First-principles data

CsPd3Hg5 [P6/mmm] | r2SCAN meta-GGA | density: 11.23 g/cm³ | energy relative to the most stable decomposition products: -28 meV atom⁻¹ | cohesion energy: 1.97 eV atom⁻¹ | D(EF): 0.23 per eV per atom
barium monogermanide [Cmcm] | DFT (PBE) | volume: 33.5 Å³/atom [expt.: volume 32.45 Å³/atom (diffraction)]
Hf2Ni [I4/mcm] | r²SCAN+rVV10 | formation energy from the elements: -0.33 eV atom⁻¹
TiW4As4 [I4/m], (310) surface | r2SCAN meta-GGA | surface energy per unit area: 1.54 J/m2